Simulation summary

Q: What does HSE06 hybrid DFT give for an Y4RuCu2Zn(11-20) slab (R-3m) (7.3 Å film)?
A: The density of states within about 0.2 eV of the Fermi level is 0.645 states/eV per atom.

Q: What does DFT (PBEsol) give for a neutral missing C atom in Nb3CN2 (P-6m2) (48-atom cell)?
A: The density of states within about 0.4 eV of the Fermi level is 0.373 states/eV per atom.

Q: What does DFT-LDA give for Ti2Pt2Se5Te3 (P3m1)?
A: The density of states within about 0.4 eV of the Fermi level is 0.574 states/eV per atom and the largest spin moment on one atom is 0.000 μB.

Task: estimate the r2SCAN meta-GGA result for the (110) surface of Hf2CN (P4/nmm) (6.8 Å film).
Answer: density of states within about 0.2 eV of the Fermi level 0.199 states/eV per atom

Q: What does DFT (PBEsol) give for LiBa2PtO6 (Fm-3m)?
A: The density of states within about 0.4 eV of the Fermi level is 0.697 states/eV per atom.

Q: What does PET-OMat-S (machine-learned potential) give for Sr3CaAu2Zn6 (Pm)?
A: The shear modulus (Hill average) is 16.25 GPa, the Young's modulus (Hill average) is 41.66 GPa, the highest zone-centre vibration of the computed cell is 169.8 cm⁻¹, the Poisson's ratio (Hill average) is 0.282, the longitudinal speed of sound in a polycrystal is 2.961 km/s and the transverse speed of sound in a polycrystal is 1.632 km/s.

Task: estimate the N12 result for a Pt2Pd2Ni5(100) slab (C2/m) (15.6 Å film).
Answer: magnetic moment 0.50 μB per atom

Task: estimate the HSE06 hybrid DFT result for Si substituting for Al (site 2 of 3) in In2Ga3Al3P8 (Pm) (1 in 6).
Answer: calculated gap between filled and empty levels 0.000 eV

Q: What does r2SCAN meta-GGA give for MgNi2In (P4/mmm)?
A: The density of states within about 0.4 eV of the Fermi level is 0.544 states/eV per atom.

Task: estimate the r2SCAN+D4 result for the neutral O interstitial in InGa7P5As3 (Pm) (32-atom cell, from the pure elements).
Answer: formation energy -1.15 eV

Task: estimate the PET-OMAD-S (machine-learned potential) result for BaMg2Bi2 (I4/mmm) (remark: without LO-TO splitting).
Answer: highest zone-center phonon 241 cm⁻¹

Task: estimate the r2SCAN+D3(BJ) result for V substituting for Ti in HfTiSe4 (P2/m) (1 in 4).
Answer: lattice constant a 6.084 Å, lattice constant b 3.643 Å, lattice constant c 6.303 Å, mean distance from the doped site to its 6 nearest neighbours 2.570 Å and change in volume per atom -1.102 %

Experimentally, undoped Cu2CdGeS4 (orthorhombic wurtzite-like, Pmn21) has a band gap of 2.05 eV (quoted from earlier experiment).
Task: estimate the HSE06 hybrid DFT result for substitutional Au on the Cd site in orthorhombic Cu2CdGeS4 (25% Au).
Answer: calculated widest gap near the Fermi level 1.610 eV and calculated gap between filled and empty levels 0.000 eV

Q: What does HSE06 hybrid DFT give for substitutional Ga on the Zn site in RuRhZnSn (F-43m) (1 in 8)?
A: The substitution energy is -0.63 eV.

Q: What does r2SCAN meta-GGA give for a RbTlO(010) slab (C2/m) (11.0 Å film)?
A: The ionization energy is 3.18 eV.

Q: What does r2SCAN meta-GGA give for BaYB12 (Fm-3m)?
A: The density of states within about 0.4 eV of the Fermi level is 0.069 states/eV per atom.

Task: estimate the SevenNet-l3i5 (machine-learned potential) result for a neutral missing Yb atom in YbPb (P4/mmm) (32-atom cell, Pb-rich).
Answer: formation energy 0.59 eV

Q: What does BLYP give for a Pt3Ag5(110) slab (P4/mmm) (7.9 Å film)?
A: The density of states within about 0.2 eV of the Fermi level is 0.648 states/eV per atom.

Q: What does rMS-RPBEl give for a neutral missing Se atom (site 2 of 4) in Mo3VSe8 (Pmm2) (24-atom cell, from the pure elements) (remark: doubtful: it includes the strain energy of another functional's geometry)?
A: The formation energy is 2.32 eV.

Task: estimate the MS1 result for Pb4S3Se (P2/m).
Answer: calculated widest gap near the Fermi level 0.503 eV and calculated gap between filled and empty levels 0.503 eV

Task: estimate the r2SCAN meta-GGA result for SrLaCo (Cmcm).
Answer: density of states within about 0.2 eV of the Fermi level 1.066 states/eV per atom

Q: What does r2SCAN meta-GGA give for substitutional P on the Sb site (site 2 of 3) in In6Ga2As5Sb3 (Cm) (1 in 6)?
A: The lattice constant a is 28.45 Å, the lattice constant b is 4.330 Å, the lattice constant c is 7.517 Å, the mean distance from the doped site to its 4 nearest neighbours is 2.512 Å and the change in volume per atom is -2.035 %.

Task: estimate the r2SCAN+D3(BJ)-ATM result for a neutral Li interstitial in Ba2SrNBi (P4/mmm) (30-atom cell, from the pure elements) (remark: doubtful).
Answer: formation energy 0.94 eV

Task: estimate the r2SCAN meta-GGA result for substitutional Ge on the As site (site 1 of 6) in GaAlAs2 (P1) (1 in 12) (remark: doubtful: it includes the strain energy of another functional's geometry).
Answer: substitution energy 1.94 eV

Q: What does MGGAC give for a BaTlAs(11-20) slab (P3m1) (6.9 Å film)?
A: The ionization energy is 3.48 eV.

Task: estimate the MACE-MPA-0 (machine-learned potential) result for a Sc5CoNi4(110) slab (P4/mmm) (4.4 Å film).
Answer: surface energy 1.10 J/m²

Q: What does r2SCAN meta-GGA give for a SrSiAs2(110) slab (I-42d) (7.5 Å film)?
A: The calculated band gap is 1.52 eV.

Task: estimate the r2SCAN meta-GGA result for a La2AuZnSi2(11-20) slab (P-6m2) (6.4 Å film).
Answer: density of states within about 0.2 eV of the Fermi level 0.506 states/eV per atom

Q: What does r2SCAN+D3(BJ)-ATM give for a neutral Sc vacancy (site 2 of 2) in La3ScO6 (R-3) (40-atom cell)?
A: The net spin moment of the cell is 3 μB and the largest spin moment on one atom is 0.160 μB.

Task: estimate the AM05 result for F substituting for O (next to 2 Fe and 2 Ti) in FeTi2O5 (P-1) (1 in 20) (remark: doubtful: it includes the strain energy of another functional's geometry).
Answer: substitution energy -0.26 eV

When KHO (P21/m) is measured, the formation enthalpy is -424.8 kJ/mol (298 K).
Q: What does r2SCAN+rVV10 give for KHO (P21/c)?
A: The formation energy is -1.48 eV per atom.

Q: What does MACE-MPA-0 (machine-learned potential) give for a neutral missing Co atom in TiCoAl2 (P4/mmm) (32-atom cell, from the pure elements)?
A: The formation energy is 0.99 eV.